crystal; space group; theory; remark; result; measured
LiOsBe3Si; R3m; r2SCAN; -; "minimum over directions of the r2SCAN phonon-limited resistivity ρ at room temperature 34.02 μΩ-cm; maximum-to-minimum directional resistivity ratio from the r²SCAN functional 1.19; r2SCAN electron-phonon resistivity at 77 K in the Ziman approximation 4.00 μΩ-cm; r2SCAN phonon-limited TCR at room temperature 0.428 % per K; τ_Drude (300 K, r2SCAN) 7.1 fs; plasma energy ħω_p (r2SCAN) 4.38 eV"; -
rhombohedral copper gallium rhodium oxide Cu2GaRhO4; #166; DD-r2SCANH with spin-orbit coupling; -; theoretical bandgap 2.68 eV; -
Au5Sn; R32; r2SCAN; -; E_f -0.01 eV per atom; formation enthalpy -34.8 kJ/mol (ζ′, hcp)
orthorhombic MgN2Si; #26; r2SCAN; -; net magnetization 0.00 μB/atom; -
hexagonal barium hafnium nitride BaHfN2; #194; r2SCAN; -; B_0 156 GPa; -
monoclinic BeClI; #15; rev-vdW-DF2; -; net magnetization 0.00 μB/atom; -
orthorhombic HfIN; #63; r2SCAN+D4; without LO-TO splitting; highest Γ-point phonon frequency 670 cm⁻¹; -
K4HfTe3Cl2; P21/m; r2SCAN+rVV10; -; E_f -1.61 eV per atom; -
monoclinic potassium lithium zirconium telluride K2Li2ZrTe4; #12; r2SCAN, of the electrons alone, at long wavelengths; -; "optical index n 2.733; optical anisotropy Δn 0.731"; -
monoclinic intermetallic TiRh6Ir3; #12; PBEsol, at 300 K with vibrations; -; PBEsol volume at room temperature including vibrational effects 13.86 Å3/atom; -
triclinic scandium niobium sulfide ScNb3S5; #1; r2SCAN; -; cell volume per atom 18.2 Å3/atom; -
cubic intermetallic LiMg2Bi; #225; r2SCAN; -; "α_sol (flat surface) 29 %; −ε_1/ε_2 at 300 nm 1.43; reflectivity at 300 nm 71 %; T_vis (daylight, 10 nm thick film) 25 %; reflectivity difference ΔR between polarisations at λ = 300 nm 0 points; ω_p,mid/ω_p,max (principal values) 1"; -
orthorhombic BrIIn2O2; #25; r2SCAN+rVV10; -; net magnetization 0.00 μB/atom; -
hexagonal As2GeHf3Mo3; #189; r2SCAN; -; net magnetization 0.00 μB/atom; -
Th2N2S; P-3m1; r2SCAN; -; cell volume per atom 19.4 Å3/atom; -
KTe; P-62m; HSE06; -; theoretical bandgap 1.03 eV; -
hexagonal intermetallic Li3Ni2Cu3; #189; r2SCAN; -; cell volume per atom 12.5 Å3/atom; -
ThAsN; P4/nmm; r2SCAN+rVV10, from the optical spectrum; -; plasma frequency of the conduction electrons 5.82 eV; -
tetragonal intermetallic NiCd2; #123; r2SCAN; -; E_f -0.01 eV per atom; -
orthorhombic BiISe; #36; r2SCAN+rVV10; without LO-TO splitting; highest Γ-point phonon frequency 188 cm⁻¹; BiISe (Pnma): highest zone-centre phonon 181 cm⁻¹ (film, Raman)
monoclinic C4O4Pb; #12; DD-r2SCANH with spin-orbit coupling; -; smallest vertical gap relative to the band gap E_g, both from DD-r2SCANH 0.12 eV; -
orthorhombic calcium aluminum antimonide Ca3AlSb3; #62; r2SCAN; -; cell volume per atom 29.7 Å3/atom; -
LiAgGa2; Fm-3m; r2SCAN; -; E_f -0.13 eV per atom; -
hexagonal intermetallic ThAuSn; #186; r2SCAN; -; cell volume per atom 25.2 Å3/atom; -
BiTa2S4; R-3m; PBEsol; -; cell volume per atom 20.0 Å3/atom; -
Cr2AlC MAX phase; P63/mmc; r2SCAN; -; B_0 167 GPa; bulk modulus 166 GPa (compression in a diamond-anvil cell)
orthorhombic lanthanum platinum germanide La2Pt3Ge5; #72; r2SCAN; -; E_f -0.93 eV per atom; -
Pt3Bi4Te2; P31m; optB86b-vdW; -; net magnetization 0.00 μB/atom; -
monoclinic O11P2SiSn2Tl4; #4; HSE06; -; theoretical bandgap 3.19 eV; -
hexagonal titanium telluride Ti3Te4; #176; r2SCAN+rVV10; -; cell volume per atom 26.5 Å3/atom; -
SrAgHg; Imm2; PET-OMAD, quasi-harmonic to first order (on a structure that the potential relaxed and DFT didn't); -; "direction-averaged linear CTE at room temperature (MLIP) 20.2 ppm/K; Grüneisen parameter γ at room temperature (MLIP) 1.48; axial thermal expansivity along a at room temperature using a machine-learned force field 18.8 ppm/K; linear thermal expansivity parallel to b at room temperature (machine-learned force field) 33.0 ppm/K; MLIP-predicted c-axis CTE at room temperature 8.9 ppm/K"; -
cubic GeHMn3; #221; r2SCAN; -; "current spin polarization (I_maj − I_min)/(I_maj + I_min) 0.0 %; smallest principal plasma frequency 3.08 eV; highest Drude plasma frequency along any direction 3.08 eV; resistivity–mean free path product 18.7 10⁻¹⁶ Ω m²; best-axis ρλ product 18.7 10⁻¹⁶ Ω m²; resistivity–mean free path product along the least favorable axis 18.7 10⁻¹⁶ Ω m²"; -